tetragonal copper indium gallium telluride (Cu2InGaTe4) (I-42m, No. 121) by GW (G0W0@HSE06) => calculated Eg (direct) 1.09 eV, bandgap calculated with spin–orbit coupling (SOC) 0.93 eV, calculated minimum direct band gap with spin-orbit coupling 0.93 eV; vs measured: Cu2InGaTe4 (alloy, I-42d): band gap 1.27 eV (film, optical absorption)
rhombohedral Mg2BrCl3 (R-3m, No. 166), point defect Br_i, defect formation energy minimized over growth conditions by r2SCAN+rVV10 with HSE06 band edges => formation energy with the Fermi level at midgap 3.22 eV
orthorhombic cesium potassium telluride (Cs2KTe3) (Cmcm, No. 63) by r2SCAN+rVV10 => T_lum (film thickness 10 nm) 86 %
monoclinic La-Ir-Sn compound La4IrSn (P21/m, No. 11) by DFT (r2SCAN) => Vzz at the Ir nucleus 19.0 ×10²¹ V/m², electric field gradient asymmetry η at the iridium nucleus 0.96, modulus of the iridium nuclear quadrupole coupling e²Qq/h 375 MHz, Ir NQR frequency ν_NQR (highest line) 214 MHz